{"compound": "trigonal CSi3", "space_group": "P3m1", "method": "PBE", "calculated density [g/cm³]": 2.694, "average nearest-neighbor distance [angstrom]": 2.033, "cell length a [angstrom]": 3.405, "length of lattice vector c [angstrom]": 5.910, "average distance from the C site to its 4 nearest neighbors [angstrom]": 2.010}
{"compound": "hexagonal diamond Si", "space_group": "P63/mmc", "lab value": "Si (Fd-3m): volume 20.02 Å³/atom (298 K, diffraction)", "method": "r2SCAN", "volume [Å³ per atom]": 20.2}